{"formula": "TiNb3B4", "sg": "Cm, no. 8", "xc": "SevenNet-l3i5 (machine-learned potential)", "K0 [GPa]": 231}
{"formula": "CuGa2AsS2", "sg": "I-4m2, no. 119", "xc": "evGW0@r2SCAN", "calculated bandgap [eV]": 0.79}
{"formula": "NiAlSb", "sg": "F-43m", "xc": "HSE06", "formation enthalpy [eV atom⁻¹]": -0.44}
{"formula": "BaCaIr2Ge6", "sg": "Amm2, no. 38", "case": "12 GPa", "xc": "r2SCAN", "atomic volume [Å3/atom]": 18.4}
{"formula": "Ag2ZnHfTe4", "sg": "I-42m", "xc": "PET-MAD-S 1.6 (machine-learned potential)", "remark": "without LO-TO splitting", "highest-frequency Γ mode without LO–TO splitting [cm-1]": 180}
{"formula": "K2Tl3InCl6", "sg": "C2", "xc": "HSE06", "calculated minimum vertical band gap [eV]": 3.615}
{"formula": "CdHg3ZnSe5", "sg": "Imm2, no. 44", "xc": "PET-OMAD-S (machine-learned potential)", "K0 [GPa]": 53}
{"formula": "TiNi3Cu2", "sg": "P4/mmm, no. 123", "xc": "PBEsol", "density of states N(E) averaged over approximately EF ± 0.2 eV [states/eV per atom]": 0.519, "intraband plasma frequency ωp (isotropic average) [eV]": 3.144, "intraband plasma frequency ωp (E ∥ ab) [eV]": 3.443, "Drude ħω_p (c-axis component) [eV]": 2.436, "ρ × λ (directional average) [10⁻¹⁶ Ω m²]": 17.08, "resistivity–mean free path product in the basal plane [10⁻¹⁶ Ω m²]": 14.45}
{"formula": "SrInGaSnO6", "sg": "R3, no. 146", "xc": "r2SCAN", "static dielectric constant": 12.6}
{"formula": "wurtzite-kesterite silver zinc tin sulfide", "xc": "LDA", "calculated minimum vertical band gap [eV]": 0.469}
{"formula": "HgZnSSe", "sg": "R3m", "case": "-1.5% biaxial strain in the (0001) plane, other dimensions held", "xc": "Stillinger-Weber (force field)", "remark": "without LO-TO splitting", "highest-frequency Γ mode without LO–TO splitting [cm-1]": 436}
{"formula": "WRu5", "sg": "P-62m, no. 189", "xc": "HISS", "density of states N(E) averaged over approximately EF ± 0.2 eV [states/eV per atom]": 0.564}
{"formula": "CaZnP", "sg": "C2/m, no. 12", "xc": "PET-MAD-S 1.6+D3(BJ) (machine-learned potential)", "atomic volume [Å3/atom]": 20.6}
{"formula": "MoSeTe", "sg": "R3m", "xc": "PBEsol+DMFT", "largest long-lived d-shell local moment in the paramagnetic state [Bohr magnetons]": 0.028, "largest instantaneous d-electron local moment [Bohr magnetons]": 1.780}
{"formula": "Sc2InAl2N5", "sg": "C2/m, no. 12", "xc": "HSE06", "me* [m_0]": 0.53}
{"formula": "Li2HgSiSe4", "sg": "I-42m, no. 121", "xc": "HISS", "atomic volume [Å3/atom]": 23.6}
{"formula": "ordered Sn0.5Si2.5N4", "sg": "Pm, no. 6", "xc": "LDA", "formation enthalpy [eV atom⁻¹]": -1.13}
{"formula": "Mo4W5", "sg": "P-3m1, no. 164", "case": "shear strain of +1.5% between the [1-100] and [0001] directions", "xc": "CHGNet 0.3.0 (machine-learned potential)", "E_strained − E_unstrained [meV per atom]": 0.520, "shear stress σs [GPa]": 0.704}
{"formula": "ScLiSTe", "sg": "R-3m, no. 166", "xc": "r2SCAN", "ρ_calc [g/cc]": 3.897, "mean NN distance [Å]": 2.646, "cell parameter a [Å]": 4.333, "lattice parameter c [Å]": 33.27, "average nearest-neighbor distance at the 4-coordinate Sc site [Å]": 2.596}
{"formula": "ordered In0.4Al0.6P", "sg": "I-4m2, no. 119", "xc": "GFN1-xTB (tight binding)", "atomic volume [Å3/atom]": 23.4}
{"formula": "GeSnS3Te", "sg": "P3m1, no. 156", "xc": "r2SCAN+rVV10", "calculated bandgap [eV]": 0.00}
{"formula": "In2O3", "sg": "C2/m", "xc": "PBEsol", "atomic volume [Å3/atom]": 13.2, "experimental value": "In2O3 (R-3c): volume = 12.61 Å³/atom (diffraction)"}
{"formula": "Sc3Sn", "sg": "P6_3/mmc, no. 194", "xc": "r2SCAN", "atomic volume [Å3/atom]": 22.8}
{"formula": "Ca4MgTe4S", "sg": "Immm, no. 71", "xc": "HSE06", "atomic volume [Å3/atom]": 29.5}
{"formula": "SbNTe", "sg": "P2_1/c, no. 14", "xc": "rVV10", "shortest Te–neighbor distance in the first coordination shell [Å]": 2.805, "longest Te bond length in the first coordination shell [Å]": 2.957}
{"formula": "YRu2GeSi", "sg": "I4mm, no. 107", "xc": "PBEsol", "remark": "without LO-TO splitting", "highest-frequency Γ mode without LO–TO splitting [cm-1]": 402}
{"formula": "Sn3SeS5", "sg": "P3m1, no. 156", "case": "(0001) plane strained biaxially by +1.5%, remaining dimensions unchanged", "xc": "RS-DDH+SOC", "calculated bandgap [eV]": 1.64}
{"formula": "MgZn3Se2Te2", "sg": "Pm, no. 6", "xc": "r2SCAN", "remark": "without LO-TO splitting", "highest-frequency Γ mode without LO–TO splitting [cm-1]": 281}
{"formula": "NbZr5N6", "sg": "P4/mmm, no. 123", "xc": "HSE06", "density of states N(E) averaged over approximately EF ± 0.4 eV [states/eV per atom]": 0.294}
{"formula": "GaAlBP3", "sg": "C222_1, no. 20", "xc": "HSE06", "calculated minimum vertical band gap [eV]": 2.159}
{"formula": "WRhPtNi", "sg": "I-4m2, no. 119", "xc": "PBEsol", "stiffness matrix element C13 [GPa]": 237.7, "stiffness matrix element C33 [GPa]": 464.3, "stiffness matrix element C44 [GPa]": 170.6, "intraband plasma frequency ωp (isotropic average) [eV]": 4.970, "intraband plasma frequency ωp (E ∥ ab) [eV]": 4.830, "Drude ħω_p (c-axis component) [eV]": 5.237}
{"formula": "MgNbCo2", "sg": "P4/mmm, no. 123", "case": "lattice fixed to that of MgNbPt2", "xc": "HSEsol", "remark": "without LO-TO splitting", "highest-frequency Γ mode without LO–TO splitting [cm-1]": 238}